Li₂TeIBr₅ (Cm), under uniaxial strain of +2% in the [100] direction; PET-OMat-S+D3(BJ) (machine-learned potential); atomic volume: 29 Å3/atom
cubic CdTe, 2 GPa; Stillinger-Weber (force field); atomic volume: 32 Å3/atom; vs expt.: CdTe (F-43m) at ambient pressure: volume = 34.01 Å³/atom (diffraction)
BaRh₃B₂ (P6/mmm), (0001) in-plane biaxial strain of -1%; DFT (r2SCAN); atomic volume: 14 Å3/atom
TiGeSi (P4/mmm); LAK; atomic volume: 15 Å3/atom
YScCdAg (F4̄3m); DFT (r2SCAN); atomic volume: 23 Å3/atom
Sr3Ca3GeO8 (C2/m); vdW-DF3-opt2; atomic volume: 15 Å3/atom
Sc₄LiCu (Cmmm); PET-OMat-S (machine-learned potential); atomic volume: 20 Å3/atom
NbV₃Pd₈ (C2/m); hybrid DFT (HSE06); atomic volume: 14 Å3/atom